Computed values

zircon-type lanthanum vanadate, pressure: 1.5 GPa
functional: DFT-LDA
mean atomic volume: 14.4 Å3/atom
observed: LaVO4 (P21/c) at ambient pressure: volume = 13.90 Å³/atom (293 K, diffraction)